crystal & space group & system & experimental value & functional & theoretical direct band gap [eV] \\
\hline
β-silicon carbide & - & (110) surface plane, 7.7 Å film, hydrogen-capped & bulk SiC (3C, F-43m): smallest direct gap 5.8 eV (X5v-X1c critical point transition, assigned with band calculation, reflectivity) & PBE0@PBE & 3.790 \\
Sb2SSeTe & P2_1/m & ultrathin sheet, N = 2 layers & - & PBE+D3 & 0.543 \\
h-scandium nitride & P6$_3$/mmc & (11$\bar{2}$0) surface plane, 9.2 Å film & bulk ScN (rock-salt, Fm-3m): smallest direct gap 2.1 eV & GGA-PBEsol & 0.761 \\
ordered InSe$_{0.5}$S$_{0.5}$ & R3m & 2D slab, 3 layers & - & PBE0@PBE & 2.130 \\
lithium zirconium nitride & P$\bar{3}$m1 & (10$\bar{1}$1) surface plane, 7.5 Å film & - & HSE06@PBE & 2.397 \\
quartz-type germanium dioxide & - & (0001) surface plane, 9.5 Å film & bulk GeO2 (hexagonal, quartz type, P3121): band gap 6.6 eV & RPBE & 3.816 \\
magnesium oxide & Fm$\bar{3}$m & (001) surface plane, 8.4 Å film & bulk MgO (Fm-3m): band gap 7.8 eV (direct) & PBE0@PBE & 5.861 \\
IrSbS & Pmn2$_1$ & (100) surface plane, 3.8 Å film & - & HSE06@PBE & 0.853 \\
GaAl$_2$Li$_3$O$_6$ & C2/m & - & - & HSE06@PBE & 7.250 \\
rutile titanium dioxide & P4$_2$/mnm & (001) surface plane, 8.8 Å film & bulk TiO2 (rutile, P42/mnm): smallest direct gap 3.2 eV & GGA-PBE & 2.460 \\
ordered GaP$_{0.4}$As$_{0.6}$ & R3m & (11$\bar{2}$0) surface plane, 4.0 Å film & bulk GaP0.4As0.6 (alloy, F-43m): band gap 1.91 eV (300 K) & PBE+D3 & 1.985 \\
Ga3Al3As2PSb3 & P31m & - & - & HSE06@PBE & 0.729 \\
delta-gallium selenide & P6$_3$mc & 2D slab, 4 layers & GaSe (P63mc): band gap 2.3 eV (film, 3 layers, 77 K, scanning tunnelling spectroscopy) & PBE0@PBE & 2.634 \\
MgCaF$_4$ & Cmmm & (010) surface plane, 3.6 Å film & - & PBE+D3 & 3.743 \\
alpha-germanium selenide & - & 2D slab, 1 layer & GeSe (Pnma): smallest direct gap 1.52 eV (nanostructure, 4 layers, diffuse reflectance) & PBE0@PBE & 2.246 \\
Lu$_4$S$_5$O & C2 & (100) surface plane, 19.6 Å film & - & r²SCAN & 2.950 \\
SnOS & P2$_1$3 & - & - & HSEsol & 1.107 \\
diamond (carbon) & - & (111) surface plane, 8.2 Å film, hydrogen-capped & bulk C (diamond, Fd-3m): smallest direct gap 7.4 eV (300 K) & r²SCAN & 3.252 \\
CdPbSSe & R3m & (11$\bar{2}$0) surface plane, 4.1 Å film & - & HSE03 & 2.815 \\
CsCl-type potassium chloride & - & (110) surface plane, 15.9 Å film & bulk KCl (Fm-3m): band gap 8.7 eV & r²SCAN & 5.130 \\
SnMg$_2$Br$_6$ & C2/m & - & - & r²SCAN+D3(BJ) & 3.188 \\
YSc2AlN4 & Cm & - & - & HSE & 2.392 \\
ordered Cd$_{0.5}$Hg$_{0.5}$S & Pca2$_1$ & (100) surface plane, 10.8 Å film & - & HSE06@PBE & 1.921 \\
Al$_2$InPAs$_2$ & Cm & - & - & HSE06@PBE & 1.992 \\
Zn$_3$Hg$_2$SeTe$_4$ & Imm2 & (010) surface plane, 4.3 Å film & - & PBE+D3 & 1.502 \\
ZrHf$_2$S$_2$Se$_4$ & Cm & - & - & HSE & 2.066 \\
ordered Mg$_{0.2}$Zn$_{0.8}$S & Imm2 & (100) surface plane, 3.8 Å film & - & GGA-PBEsol & 2.962 \\
AlGaInAs$_3$ & Imm2 & (010) surface plane, 4.1 Å film & - & GGA-PBEsol & 1.335 \\
Al$_2$GaN$_3$ & - & (010)-oriented film, about 14 Å thick ({110} on the underlying cubic axes), with In for the outermost Al & - & HSE06@PBE & 1.273 \\
lanthanum yttrium oxide & P3m1 & (11$\bar{2}$0) surface plane, 7.6 Å film & - & HSE06@PBE & 4.528 \\
ZnSiAsBi & R3m & (11$\bar{2}$0) surface plane, 8.3 Å film & - & GGA-PBEsol & 0.547 \\
hexagonal cadmium selenide & - & (10$\bar{1}$0) surface plane, 14.9 Å film & bulk CdSe (hexagonal, P63mc): band gap 1.8 eV & HSE & 1.958 \\